zirconium(IV) selenide (ZrSe2) (P42/nmc); rVV10; calculated smallest direct gap 0.496 eV; vs measured: ZrSe2 (P-3m1): smallest direct gap = 1.61 eV
BeY2As2Te (P-6m2); HSE06; calculated smallest direct gap 2.203 eV
InGa2AlSb4 (Cm), at 3 GPa; mBJ; calculated smallest direct gap 0.832 eV
Na6S5O (P31m), -0.5% biaxial strain in the (0001) plane; HSE06@PBE; calculated smallest direct gap 2.532 eV
Sr2H3I (P-3m1), +1% uniaxial strain along [1-100]; r2SCAN; calculated smallest direct gap 3.214 eV
Hf3SnO8 (P-4m2); optB88-vdW; calculated smallest direct gap 2.560 eV
yttrium orthotantalate (YTaO4) (P-4m2); GW (G0W0 from PBE); calculated smallest direct gap 4.165 eV; vs measured: YTaO4 (C2/c): optical gap = 5.0 eV (single crystal, absorption edge from Tauc plots of polarized transmittance)
GaVS4 (Cmcm), +1.6% biaxial strain in the (001) plane; HSE06; calculated smallest direct gap 1.443 eV
PtSSe, isolated sheet; HSE06; calculated smallest direct gap 2.369 eV
ordered Cd0.5Zn0.5S (R3m), -2.4% uniaxial strain along [0001]; r2SCAN; calculated smallest direct gap 1.895 eV
cuprite (red copper oxide), -3% uniaxial strain along [111]; GW (G0W0 from PBE) (remark: doubtful: the result may have an error that comes from the set-up or the analysis); calculated smallest direct gap 1.045 eV; vs measured: unstrained Cu2O (Pn-3m): band gap = 2.1 eV (298 K)
GaB5N3P3 (Amm2); HSE06@PBE; calculated smallest direct gap 1.115 eV
ordered CdS0.5Te0.5 (P-4m2), +1% biaxial strain in the (110) plane; LDA; calculated smallest direct gap 0.462 eV
InGaSe2, sheet; HSE06@PBE; calculated smallest direct gap 2.324 eV
K2TaNbO6 (P4mm), +2% biaxial strain in the (001) plane, other dimensions held; PBE; calculated smallest direct gap 2.252 eV
Na2WS4 (Fd-3m); HSE06@PBE; calculated smallest direct gap 2.771 eV
ordered Ge2.5Si0.5N4 (F-43m), +3% biaxial strain in the (111) plane, other dimensions held; HSE06@PBE; calculated smallest direct gap 2.494 eV
CuBiSbCl (P3m1), at 2 GPa; GLLB-SC; calculated smallest direct gap 0.997 eV
Li2CuCl3 (P-3m1); SCAN; calculated smallest direct gap 3.104 eV
LaCuTi2O6 (P4/mmm); HSEsol; calculated smallest direct gap 3.271 eV
Ag2VNbO6 (Fm-3m); B3LYP; calculated smallest direct gap 1.816 eV
Hf2ZrS6 (C2/m); HSE06@PBE; calculated smallest direct gap 1.921 eV
GaAl2N3 (P63mc); PBEsol; calculated smallest direct gap 3.142 eV; vs measured: GaAl2N3 (alloy, P63mc): band gap = 4.87 eV (film, optical transmittance and reflectance)
GeBi3InTe7 (P3m1); r2SCAN; calculated smallest direct gap 0.748 eV